[DFT-HSE06] BAl2P2As (P3m1): calculated energy gap = 1.69 eV
[TPSS] Mg2AgAu (P4/mmm): calculated energy gap = 0.00 eV
[GW (G0W0@PBE)] zinc-blende BeTe, (110)-plane biaxial strain: +1.2%: calculated energy gap = 2.68 eV; vs experiment: unstrained BeTe (F-43m): band gap = 2.8 eV (indirect)
[DFT (LDA)] Na (Im-3m), under +3.38% shear between [110] and [001]: calculated energy gap = 0.00 eV; vs experiment: unstrained Na (bcc, Im-3m): band gap = 0 eV (a metal, no gap)
[WC] Ca2ZnN2 (I4/mmm), pressurized to 16 GPa: calculated energy gap = 0.32 eV; vs experiment: Ca2ZnN2 (crystalline Ca2ZnN2, I4/mmm) at ambient pressure: band gap = 1.6 eV (powder)
[GW (G0W0@PBE)] cubic ZnS, +3% biaxial strain in (001), no Poisson relaxation: calculated energy gap = 3.02 eV; vs experiment: unstrained ZnS (β, F-43m): band gap = 3.6 eV (0 K)
[rSCAN] MgGeN2 (R3m): calculated energy gap = 0.57 eV; vs experiment: MgGeN2 (Pna21): band gap = 4.28 eV (film, optical transmittance)
[DFT-PBEsol] zinc-blende GaAs (F-43m), at 6 GPa: calculated energy gap = 0.99 eV; vs experiment: GaAs (zincblende, F-43m) at ambient pressure: band gap = 1.43 eV
[WC] δ-HfN: calculated energy gap = 0.00 eV; vs experiment: band gap = 0 eV (a metal, no gap)
[DFT-PBEsol] Al3P2Sb (P3m1) (remark: doubtful: the gap is so narrow that the bands may be crossed or inverted): calculated energy gap = 0.14 eV
[RPBE] NbWMo2 (Fm-3m): calculated energy gap = 0.00 eV
[GLLB-SC] ordered Mg0.5Zn0.5Se (R3m): calculated energy gap = 2.96 eV
[DFT-PBE] CuAu-ordered Ga0.5Al0.5N: calculated energy gap = 2.68 eV
[r2SCAN+D3(BJ)] rock-salt AgBr: calculated energy gap = 1.25 eV; vs experiment: band gap = 2.68 eV
[HSE06@PBE] CaMg2Sb2 (P-3m1), pressurized to 1 GPa: calculated energy gap = 1.28 eV
[DFT-PBEsol] HgCdS2 (R3m), on the lattice of HgZnS2: calculated energy gap = 0.27 eV